Calculated properties

Within DFT (LDA), GeSi3C4 (space group Pmm2) (at 1 GPa) is found to have a volume per atom of 10.8 A^3/atom.
Within GFN1-xTB (tight binding), SnSi7C8 (space group P3m1) is found to have a volume per atom of 11.5 A^3/atom.
AlY5N6 (space group P-6m2) was studied in DFT-PBEsol, where its volume per atom equals 15.8 A^3/atom.
Within DFT-r2SCAN, Zn5Hg2SeTe6 (space group Imm2) is found to have a volume per atom of 29.4 A^3/atom.
Within GFN1-xTB (tight binding), MoW3Se12 (space group P4) (at 2 GPa) is found to have a volume per atom of 24.9 A^3/atom.
Within PBE+U, Mn4Cr3HoO12 (space group Im-3) is found to have a volume per atom of 10.5 A^3/atom.
Ga2CO (space group P-6m2) was studied in DFT-PBE, where its volume per atom equals 12.0 A^3/atom.
Within CHGNet 0.3.0 (machine-learned potential), Ag4Cs2Cl4IBr (space group Pm) (-0.8% uniaxial strain along [001]) is found to have a volume per atom of 33.6 A^3/atom.
ScLiAg2Cl6 (space group Fm-3m) (at 1.5 GPa) was studied in MACE-MPA-0 (machine-learned potential), where its volume per atom equals 22.6 A^3/atom.
Within optB88-vdW, WMoC (space group R3m) is found to have a volume per atom of 12.5 A^3/atom.
Within AM05, AgBiO2 (space group C2/m) is found to have a volume per atom of 18.5 A^3/atom.
Within MACE-MPA-0 (machine-learned potential), BAl2Sb3 (space group P3m1) is found to have a volume per atom of 26.1 A^3/atom.
Al2RhCo (space group Imm2) was studied in DFT-PBE, where its volume per atom equals 12.6 A^3/atom.
Li3Ag3PAs (space group P3m1) (-0.5% uniaxial strain along [0001]) was studied in DFT-PBEsol, where its volume per atom equals 16.2 A^3/atom.
GeSi2 (space group Cm) was studied in GFN1-xTB (tight binding), where its volume per atom equals 22.8 A^3/atom.
Within DFT-PBE, Y2In3BN6 (space group Cm) is found to have a volume per atom of 14.9 A^3/atom.
PdSn (space group Pnma) was studied in RPBE, where its volume per atom equals 20.7 A^3/atom. As measured, it has a volume of 18.74 Å³/atom (diffraction).
Within DFT (LDA), cubic rubidium sulfide is found to have a volume per atom of 35.6 A^3/atom. Experiment gives it a volume of 37.31 Å³/atom (diffraction).
Within DFT-r2SCAN, LaCuSTe (space group P21/c) (+0.75% biaxial strain in the (010) plane) is found to have a volume per atom of 24.0 A^3/atom. Experimentally, unstrained LaCuSTe (P21/c) has a volume of 23.46 Å³/atom (153 K, diffraction).
MnRuCo2Ge2 (space group P-3m1) was studied in DFT-PBE, where its volume per atom equals 12.7 A^3/atom.
Within SevenNet-0 (machine-learned potential), FeCo2 (space group C2/m) (-1.5% biaxial strain in the (001) plane) is found to have a volume per atom of 10.5 A^3/atom.
Within PBE+D3(BJ), Hg2Cd2STe3 (space group Pm) (+1.2% biaxial strain in the (100) plane) is found to have a volume per atom of 32.6 A^3/atom.
Tl3Br2I (space group P-6m2) was studied in SevenNet-0 (machine-learned potential), where its volume per atom equals 41.0 A^3/atom.
potassium iodide (space group Fm-3m) was studied in SevenNet-0+D3(BJ) (machine-learned potential), where its volume per atom equals 43.2 A^3/atom. In the lab, it shows a volume of 44.09 Å³/atom (diffraction).
Within PET-OMat-S (machine-learned potential), Ag3Co (space group Pmm2) (+3% uniaxial strain along [100]) is found to have a volume per atom of 16.4 A^3/atom.
Zr2HfCN2 (space group I4mm) (+1.6% biaxial strain in the (001) plane) was studied in MACE-MPA-0 (machine-learned potential), where its volume per atom equals 12.5 A^3/atom.
In2GaP2Sb (space group Imm2) was studied in DFT-PBEsol, where its volume per atom equals 26.2 A^3/atom.
rock-salt strontium oxide was studied in rigid-ion Morse (force field), where its volume per atom equals 17.0 A^3/atom. As measured, it has a volume of 17.19 Å³/atom (298 K, diffraction).
Within DFT-PBEsol, Al5NP2As2 (space group R3m) is found to have a volume per atom of 19.2 A^3/atom.
Within DFT-PBEsol, NiCo2RuSi8 (space group Cm) is found to have a volume per atom of 13.2 A^3/atom.
Within DFT-PBE, ZnCdO2 (space group R3m) (+0.5% biaxial strain in the (11-20) plane) is found to have a volume per atom of 14.7 A^3/atom.
Zn3CaO4 (space group C2/m) was studied in SevenNet-l3i5 (machine-learned potential), where its volume per atom equals 11.3 A^3/atom.